Q: What does PET-MAD-S 1.6 (machine-learned potential) give for AgLiTa₂S₆ in #65?
A: The volume is 20.3 Å³ per atom.

Task: estimate the PBE result for Ta₇WC₆Si₂ in #8 (under uniaxial strain of +1.6% in the [001] direction).
Answer: lattice constant a 9.779 Å, lattice constant b 4.428 Å, lattice constant c 10.52 Å, density 12.78 g/cm³, mean distance to the nearest neighbour 2.161 Å and shortest distance from Si to its first shell of neighbours 2.158 Å

Q: What does r²SCAN give for ordered In₀.₅Ga₀.₅P₀.₅Sb₀.₅ in #25?
A: The volume is 27.2 Å³ per atom.

Task: estimate the PET-MAD-S 1.6 (machine-learned potential) result for HgPbSeTe in #160 (remark: without LO-TO splitting).
Answer: highest zone-center phonon frequency 148 cm⁻¹

Task: estimate the PET-OMAD-S (machine-learned potential) result for ordered Si₁.₅Ge₀.₅C in #156.
Answer: shear modulus (Hill average) 51.66 GPa, Young's modulus (Hill average) 138.1 GPa, elastic constant C11 219.5 GPa, elastic constant C12 84.50 GPa, elastic constant C13 114.5 GPa and elastic constant C33 205.7 GPa

Task: estimate the PBE result for LiAlCr₄S₈ in #216.
Answer: volume 18.1 Å³ per atom

Task: estimate the HSE06@PBE result for ordered MoS₀.₂₅Se₁.₇₅ in #156.
Answer: theoretical band gap 1.03 eV

Q: What does PBEsol give for Sr₂PbSn₃O₉ in #123 (at 4.5 GPa)?
A: The theoretical smallest direct gap is 2.563 eV.

Task: estimate the HSE06@PBE result for ordered Ge₀.₅Si₀.₅O₂ in #113 (+2% equibiaxial strain in (001)).
Answer: theoretical band gap 4.73 eV

Q: What does PET-OMAD-S (machine-learned potential) give for Pb₂Zn₃S₄Se in #160 (remark: without LO-TO splitting)?
A: The highest zone-center phonon frequency is 321 cm⁻¹.

Q: What does LDA give for R-Nb2O5 in C2/m (+2% biaxial strain in the (001) plane, other dimensions held)?
A: The theoretical smallest direct gap is 2.443 eV.
In the lab, unstrained Nb2O5 (orthorhombic T-phase, Pbam) shows a band gap of 3.42 eV (powder, UV-vis spectroscopy).

Task: estimate the rigid-ion Morse (force field) result for ordered Sn₀.₂₅Ge₀.₅Si₀.₂₅O₂ in #44.
Answer: volume 9.8 Å³ per atom

Q: What does SevenNet-0 (machine-learned potential) give for NbMnFe₄ in #186?
A: The formation energy is -0.10 eV per atom.

Q: What does GLLB-SC give for CdMg3SSe3 in R3m?
A: The theoretical band gap is 3.94 eV.

Q: What does LDA give for HfF₂I₂ in #65?
A: The theoretical band gap is 1.16 eV.

Q: What does PBEsol give for Fe₃Sb in #221?
A: The net magnetic moment is 1.75 μB per atom.